According to GGA-PBEsol, InBAs2 (#160) has a density of states within about 0.2 eV of the Fermi level of 0.134 states/eV per atom.
Measurements on unstrained Nb3Pt (A15, Pm-3n) find a band gap of 0 eV (a metal, no gap). According to r²SCAN, A15 Nb3Pt (-1.5% biaxial strain in the (111) plane) has a theoretical band gap of 0.00 eV.
At the PBEsol+U level, LiAg3Cl4 (#215) (remark: doubtful) shows a hole mass (harmonic mean over directions) of 1.274 m_e.
At the GGA-PBE level, SrAg2 (#74) (+1% biaxial strain in the (001) plane) (remark: doubtful) shows an energy relative to the unstrained cell of 0.864 meV/atom.
According to GGA-PBE, MnCo7 (#35) has a density of states within about 0.2 eV of the Fermi level of 1.164 states/eV per atom, a spin polarisation near the Fermi level of -30.21 % and a largest spin moment on one atom of 2.703 μB.
According to HSE06@PBE, SnSiO4 (#31) has a theoretical band gap of 3.89 eV.
According to PBE+U, La2PtTiO6 (#123) (at 6 GPa) has a density of states within about 0.2 eV of the Fermi level of 0.233 states/eV per atom.
According to PET-MAD-S 1.6+D3(BJ) (machine-learned potential), Ca2Zn2S3Se (#156) (remark: without LO-TO splitting) has a top optical phonon of 358 cm⁻¹.
According to r2SCAN+rVV10, CdHgPCl (Pmm2) (+2.4% biaxial strain in the (010) plane) has a theoretical smallest direct gap of 1.423 eV.
At the GGA-PBEsol level, Ga2B3P5 (#44) (-1.2% uniaxial strain along [001]) shows an energy relative to the unstrained cell of 1.324 meV/atom and a uniaxial stress, positive in tension of -2.406 GPa.
Experimentally, unstrained ScAlO3 (Pnma) has a volume of 9.30 Å³/atom (diffraction). According to GGA-PBEsol, ScAlO3 (R3c) (-1.2% uniaxial strain along [0001]) has a volume of 9.7 Å³ per atom.
At the GGA-PBE level, cubic CaHfO3 shows a density of 6.417 g/cm³, a mean distance to the nearest neighbour of 2.220 Å, a lattice constant a of 4.101 Å and a mean distance from the Hf site to its 6 nearest neighbours of 2.051 Å.
At the GGA-PBEsol level, Cs2ZnSeSO6 (R-3m) (+1% biaxial strain in the (0001) plane, other dimensions held) shows a mean electron mass of 0.55 electron masses.
According to GGA-PBEsol, a sheet of MoSSe (-1% biaxial strain in its plane) has a lowest optical phonon at the zone centre (negative if imaginary) of 207.8 cm⁻¹.
According to PET-MAD-S 1.6 (machine-learned potential), PbZnSe2 (#156) (remark: without LO-TO splitting) has a top optical phonon of 205 cm⁻¹.
At the MACE-MPA-0 (machine-learned potential) level, Li2MgC2O6 (#148) shows an energy of formation of -2.11 eV per atom.
At the GGA-PBEsol level, Hg2PF (#160) shows a volume of 23.1 Å³ per atom.
According to AM05, Al3V3N8 (#174) (remark: doubtful: it includes the strain energy of another functional's geometry) has an energy of formation of -1.00 eV per atom.
According to LDA+SOC, Be3Al (P-6m2) has a theoretical band gap of 0.00 eV.
According to GGA-PBEsol, RbRu4O8 (I4/m) has a volume of 11.8 Å³ per atom.
At the GGA-PBE level, In2GaAlN4 (#156) shows an energy of formation of -0.32 eV per atom.
According to MACE-MPA-0 (machine-learned potential), InSc3AlN5 (#160) has a shear modulus (Hill average) of 118.9 GPa, a Young's modulus (Hill average) of 297.8 GPa, an elastic constant C11 of 391.7 GPa, an elastic constant C12 of 139.3 GPa, an elastic constant C13 of 91.69 GPa and an elastic constant C33 of 377.5 GPa.
According to GGA-PBE, TaWC (#12) (-2.4% biaxial strain in the (001) plane) has a lattice constant a of 10.70 Å, a lattice constant b of 3.017 Å, a lattice constant c of 5.392 Å, a density of 16.24 g/cm³, a mean distance to the nearest neighbour of 2.118 Å and a shortest distance from W to its first shell of neighbours of 2.104 Å.
At the GGA-PBEsol level, AgLiZnS2 (I-4m2) (remark: without LO-TO splitting) shows a top optical phonon of 462 cm⁻¹.
According to MACE-MPA-0 (machine-learned potential), GeZr3O8 (P-4m2) (remark: without LO-TO splitting) has a top optical phonon of 647 cm⁻¹.
At the PBEsol+U level, Pr2CdTiO6 (#225) (on the lattice of Pr2CoTiO6) (remark: doubtful: the run may have ended in a false, metastable or unconverged electronic or spin state) shows a density of states at the Fermi level of 3.060 states/eV per atom, a spin polarisation near the Fermi level of -1.21 % and a largest spin moment on one atom of 0.865 μB.
According to GGA-PBEsol, CsMgF3 (Pm-3m) (+1.5% uniaxial strain along [111]) has a lattice constant a of 4.194 Å, a density of 4.823 g/cm³, a mean distance to the nearest neighbour of 2.267 Å, a shortest distance from Mg to its first shell of neighbours of 2.097 Å, a longest distance from Mg to its first shell of neighbours of 2.097 Å and a mean transverse strain of -0.299 %.
At the GGA-PBEsol level, Pt3CoGe2Si2 (#6) shows a density of states within about 0.2 eV of the Fermi level of 0.292 states/eV per atom.
At the GGA-PBEsol level, In3Ga2AlP6 (#21) shows a bulk modulus of 75 GPa.
As measured, ZrC (cubic, NaCl-type, Fm-3m) has a density of 6.51 g/cm³ (X-ray density). At the GGA-PBE level, ZrC (#186) shows a density of 5.636 g/cm³, a mean distance to the nearest neighbour of 2.219 Å, a lattice constant a of 3.841 Å, a lattice constant c of 9.520 Å and a mean distance from the Zr site to its 4 nearest neighbours of 2.231 Å.
According to GGA-PBE, AuAgPd2In2 (P-6m2) (on the lattice of AuAgCu2In2) (remark: doubtful) has a density of states within about 0.2 eV of the Fermi level of 0.354 states/eV per atom.
According to GGA-PBEsol, InAlO3 (#221) has a density of 6.340 g/cm³, a mean distance to the nearest neighbour of 1.991 Å, a lattice constant a of 3.677 Å and a mean distance from the In site to its 12 nearest neighbours of 2.600 Å.